Formula, Space group, System, Theory, Result, experimental value
KCuS, No. 62, "gap: HSE06, wavelength: 589, thickness: 500", "an independent-particle absorption spectrum (r2SCAN+rVV10, shifted to HSE06's gap)", calculated offset of the absorption edge above Eg 0.04 eV; refractive index n (λ = 589 nm) 2.07; birefringence (λ = 589 nm) 0.490, -
(111) NiCu2Zn surface, No. 123, non-spin-polarized, r2SCAN, vacuum work function 4.84 eV, -
bismuth telluride, No. 166, -, HSE06+D3, E_form -0.26 eV atom⁻¹, "formation enthalpy -79.21 kJ/mol (powder, 298 K, EMF of concentration cells)"
Ba3GeO4, No. 31, -, r2SCAN, E_form -2.46 eV atom⁻¹, -
Sr2Sn, No. 62, -, r2SCAN+rVV10, LTC in the direction of easiest heat flow at 300 K from the phonon Boltzmann equation at the r2SCAN level 1.21 W/(m K), -
SmFe2Ge2, No. 139, -, "r2SCAN+DMFT at 600 K with a fixed double counting, paramagnetic, from the conductivity under 0.5 eV", plasma energy ħω_p from σ1(ω) below 0.5 eV in dynamical mean-field theory 3.31 eV, -
Na2Bi4O7, No. 15, -, "r2SCAN+rVV10 with the gap of HSE06, with independent particles", extinction coefficient κ of the film at a wavelength of 633 nm 0.00; Re(ñ) of the film at 633 nm 2.15, -
V4C3, Cmmm, -, r2SCAN, phonon-limited resistivity at 300 K along the most conductive direction (r2SCAN) 20.30 μΩ·cm, -